According to MACE-MPA-0 (machine-learned potential), Sr3GaNbO7 [I4mm] (+2% biaxial strain in the (001) plane) has a volume of 14.4 Å³ per atom.
According to MACE-MPA-0 (machine-learned potential), MoZrHfN3 [P3m1, #156] (-2.4% equibiaxial strain in (0001)) has a volume of 11.1 Å³ per atom.
According to Stillinger-Weber (force field), Zn2HgTe3 [P63mc, #186] has a volume of 30.0 Å³ per atom.
At the PBEsol level, CoAl [P213] (+1% uniaxial strain along [001]) shows a volume of 11.8 Å³ per atom.
At the PBE+U level, NiZnLiF6 [P-31c, #163] shows a volume of 10.9 Å³ per atom.
According to r2SCAN, AuPt3 [Pm-3m, #221] has a volume of 15.8 Å³ per atom.
According to EAM (force field), AgAuMg6 [P4/mmm, #123] (P4/mmm ordered phase, 33% dissimilar pairs) has a volume of 20.8 Å³ per atom.
At the MACE-MPA-0 (machine-learned potential) level, WMoO6 [Cmm2] (+1% uniaxial strain along [100]) shows a volume of 14.7 Å³ per atom.
At the optB86b-vdW level, BiAgBa [P63/mmc, #194] shows a volume of 32.6 Å³ per atom. In the lab, it shows a volume of 32.17 Å³/atom (293 K, diffraction).
At the PBEsol level, NiTiGe2 [Pmn21, #31] (-2.25% equibiaxial strain in (001)) shows a volume of 13.9 Å³ per atom.
According to PBE, RbBSe3 [P21/c] (+1.6% biaxial strain in the (100) plane) has a volume of 29.9 Å³ per atom. Measurements on unstrained RbBSe3 (P21/c) find a volume of 26.77 Å³/atom (diffraction).
At the PBE level, ordered AgI0.5Br0.5 [Imma, #74] shows a volume of 27.0 Å³ per atom.